First-principles data

Zr<sub>2</sub>CoNiIn (space group Cmmm) (under biaxial strain of +1.5% in the (001) plane) was studied in PBEsol, where its D(E) averaged from about 0.2 eV below to about 0.2 eV above E<sub>F</sub> equals 0.633 states/eV per atom, its ΔE vs. the undeformed cell equals 4.267 meV per atom and its avg. in-plane stress (+ = tension) equals 2.968 GPa.

C11b MoGe<sub>2</sub> (+1.2% [100]/[001] shear strain) was studied in r2SCAN+rVV10, where its D(E) averaged from about 0.2 eV below to about 0.2 eV above E<sub>F</sub> equals 0.156 states/eV per atom and its average band velocity magnitude at E<sub>F</sub> equals 4.176 10⁵ m/s.

Within LDA, ScB3N4 (space group Pmm2) (on the lattice of AlB3N4) is found to have a D(E) averaged from about 0.2 eV below to about 0.2 eV above E<sub>F</sub> of 0.203 states/eV per atom.

Ir (space group Im-3m) was studied in PBEsol, where its D(E) averaged from about 0.2 eV below to about 0.2 eV above E<sub>F</sub> equals 2.018 states/eV per atom, its average band velocity magnitude at E<sub>F</sub> equals 3.464 10⁵ m/s, its spin polarization near the Fermi level equals -9.44 %, its largest single-site spin moment (m<sub>max</sub>) equals 0.358 μ_B and its energy relative to fcc equals 678.6 meV per atom.

Fe<sub>2</sub>PdNi (space group P3m1) was studied in PBEsol, where its D(E) averaged from about 0.2 eV below to about 0.2 eV above E<sub>F</sub> equals 0.973 states/eV per atom, its average band velocity magnitude at E<sub>F</sub> equals 2.943 10⁵ m/s, its spin polarization near the Fermi level equals -61.87 % and its largest single-site spin moment (m<sub>max</sub>) equals 2.684 μ_B.

MnFe3N (space group Pm-3m) (-3% uniaxial strain along [110], other dimensions held) was studied in LDA, where its D(E) averaged from about 0.2 eV below to about 0.2 eV above E<sub>F</sub> equals 1.404 states/eV per atom, its spin polarization near the Fermi level equals -15.70 % and its largest single-site spin moment (m<sub>max</sub>) equals 3.587 μ_B.

PdCo<sub>3</sub> (space group R-3m) (under biaxial strain of -0.75% in the (0001) plane) was studied in PBEsol, where its D(E) averaged from about 0.2 eV below to about 0.2 eV above E<sub>F</sub> equals 1.141 states/eV per atom, its average band velocity magnitude at E<sub>F</sub> equals 2.897 10⁵ m/s, its spin polarization near the Fermi level equals -70.68 % and its largest single-site spin moment (m<sub>max</sub>) equals 1.756 μ_B.

LiPd<sub>4</sub>Au<sub>2</sub>Cd (space group Pmmm) was studied in PBE, where its D(E) averaged from about 0.2 eV below to about 0.2 eV above E<sub>F</sub> equals 0.401 states/eV per atom.

Within MS2, NbCrAlC (space group P-6m2) (under biaxial strain of +1.6% in the (11-20) plane) is found to have a D(E) averaged from about 0.2 eV below to about 0.2 eV above E<sub>F</sub> of 0.576 states/eV per atom.

Within optB88-vdW, ordered PdIn<sub>0.5</sub>Al<sub>1.5</sub> (space group Fmm2) is found to have a D(E) averaged from about 0.2 eV below to about 0.2 eV above E<sub>F</sub> of 0.407 states/eV per atom.

Within PBE+D3(BJ), P (space group Cmce) ((010) biaxial strain, ε<sub>∥</sub> = +2.4%, ε<sub>⊥</sub> = 0) is found to have a D(E) averaged from about 0.2 eV below to about 0.2 eV above E<sub>F</sub> of 0.037 states/eV per atom, a ΔE vs. the undeformed cell of 9.837 meV per atom and an avg. in-plane stress (+ = tension) of 3.570 GPa.

Within r2SCAN, NbN (space group Fm-3m) is found to have a D(E) averaged from about 0.2 eV below to about 0.2 eV above E<sub>F</sub> of 0.460 states/eV per atom, an average band velocity magnitude at E<sub>F</sub> of 8.559 10⁵ m/s, a shear modulus (VRH average) of 117.9 GPa, a modulus of elasticity (Hill average) of 315.2 GPa, a C11 of 651.3 GPa and a C12 of 156.2 GPa. Experiment gives it a shear modulus of 165 GPa (Voigt average of elastic constants measured by neutron scattering), a Young's modulus of 360 GPa (cubic, 298 K), a C11 of 608 GPa (295 K, neutron scattering) and a C12 of 134 GPa (295 K, neutron scattering).

Within PBE, Sr<sub>2</sub>TiRuO<sub>6</sub> (space group I4/m) (under biaxial strain of -1.2% in the (100) plane) (remark: doubtful) is found to have a D(E) averaged from about 0.2 eV below to about 0.2 eV above E<sub>F</sub> of 0.249 states/eV per atom.

PbTiO2Te (space group I4mm) was studied in r2SCAN, where its D(E) averaged from about 0.2 eV below to about 0.2 eV above E<sub>F</sub> equals 0.283 states/eV per atom.

SrBaRu<sub>2</sub>O<sub>6</sub> (space group P4/mmm) ((001) biaxial strain, ε<sub>∥</sub> = -1.5%, ε<sub>⊥</sub> = 0) was studied in PBEsol, where its D(E) averaged from about 0.2 eV below to about 0.2 eV above E<sub>F</sub> equals 0.538 states/eV per atom, its spin polarization near the Fermi level equals 6.38 %, its largest single-site spin moment (m<sub>max</sub>) equals 1.057 μ_B and its avg. in-plane stress (+ = tension) equals -7.153 GPa.

Hg<sub>2</sub>PbP<sub>2</sub> (space group P-4m2) (at 6 gigapascals) was studied in PBE+D3(BJ), where its D(E) averaged from about 0.2 eV below to about 0.2 eV above E<sub>F</sub> equals 0.443 states/eV per atom.

Hf<sub>4</sub>CN<sub>3</sub> (space group Cmmm) (in the unit cell of Ti<sub>4</sub>CN<sub>3</sub>) was studied in TPSS, where its D(E) averaged from about 0.2 eV below to about 0.2 eV above E<sub>F</sub> equals 0.203 states/eV per atom.

Mg<sub>2</sub>PdZn (space group P4/mmm) (-3% uniaxial deformation along [110], cell otherwise fixed) was studied in PBE, where its D(E) averaged from about 0.2 eV below to about 0.2 eV above E<sub>F</sub> equals 0.297 states/eV per atom and its tension-positive uniaxial stress equals -4.899 GPa.

Within vdW-DF-cx, TiCo (space group Pm-3m) is found to have a D(E) averaged from about 0.2 eV below to about 0.2 eV above E<sub>F</sub> of 1.240 states/eV per atom, an average band velocity magnitude at E<sub>F</sub> of 3.200 10⁵ m/s, a spin polarization near the Fermi level of 0.81 % and a largest single-site spin moment (m<sub>max</sub>) of 0.584 μ_B.

CuHg4As3 (space group P-6m2) was studied in MS2, where its D(E) averaged from about 0.2 eV below to about 0.2 eV above E<sub>F</sub> equals 0.373 states/eV per atom.

Within PBE, a 2D form of NbSeTe (in the unit cell of ReSeTe) is found to have a D(E) averaged from about 0.2 eV below to about 0.2 eV above E<sub>F</sub> of 0.675 states/eV per atom.

MoGaAs (space group I4mm) (under biaxial strain of -1.6% in the (110) plane) was studied in PBEsol, where its D(E) averaged from about 0.2 eV below to about 0.2 eV above E<sub>F</sub> equals 0.207 states/eV per atom, its average band velocity magnitude at E<sub>F</sub> equals 3.546 10⁵ m/s, its ΔE vs. the undeformed cell equals 9.947 meV per atom and its avg. in-plane stress (+ = tension) equals -6.961 GPa.

ZrTaCSi (space group R3m) was studied in LDA, where its D(E) averaged from about 0.2 eV below to about 0.2 eV above E<sub>F</sub> equals 0.646 states/eV per atom and its average band velocity magnitude at E<sub>F</sub> equals 4.018 10⁵ m/s.

Se (space group C2/m) (at 1.5 GPa) was studied in PBE (remark: doubtful), where its D(E) averaged from about 0.2 eV below to about 0.2 eV above E<sub>F</sub> equals 0.175 states/eV per atom.

Hf<sub>2</sub>TiMoSi<sub>4</sub> (space group Pm) (under biaxial strain of +2% in the (001) plane) was studied in r2SCAN, where its D(E) averaged from about 0.2 eV below to about 0.2 eV above E<sub>F</sub> equals 0.515 states/eV per atom and its avg. in-plane stress (+ = tension) equals 5.496 GPa.

La4TiCAs4 (space group P-6m2) was studied in PBE (remark: doubtful), where its D(E) averaged from about 0.2 eV below to about 0.2 eV above E<sub>F</sub> equals 0.327 states/eV per atom.

Within PBE, a 2D form of TiZrNTe<sub>2</sub> (isotropic in-plane strain of -0.75%) is found to have a D(E) averaged from about 0.2 eV below to about 0.2 eV above E<sub>F</sub> of 0.381 states/eV per atom, a ΔE vs. the undeformed cell of 1.501 meV per atom and a mean in-plane 2D stress (positive = tensile) of -1.663 N/m.

α-Mg (at 6 gigapascals) was studied in r2SCAN (remark: doubtful), where its D(E) averaged from about 0.2 eV below to about 0.2 eV above E<sub>F</sub> equals 0.302 states/eV per atom.

Within LDA, GaAgTe<sub>2</sub> (space group P-42<sub>1</sub>m) is found to have a D(E) averaged from about 0.2 eV below to about 0.2 eV above E<sub>F</sub> of 0.453 states/eV per atom.

A two-dimensional (2D) nanosheet of ReNb₂S₆ was studied in BLYP, where its D(E) averaged from about 0.2 eV below to about 0.2 eV above E<sub>F</sub> equals 0.361 states/eV per atom.

Within LDA, MgScGe<sub>2</sub> (space group Amm2) ((001) biaxial strain, ε<sub>∥</sub> = +1.6%, ε<sub>⊥</sub> = 0) is found to have a D(E) averaged from about 0.2 eV below to about 0.2 eV above E<sub>F</sub> of 0.470 states/eV per atom and an average band velocity magnitude at E<sub>F</sub> of 4.081 10⁵ m/s.

Ti<sub>3</sub>MoN<sub>2</sub> (space group Imm2) (under biaxial strain of -3% in the (001) plane) was studied in PBEsol, where its D(E) averaged from about 0.2 eV below to about 0.2 eV above E<sub>F</sub> equals 0.648 states/eV per atom.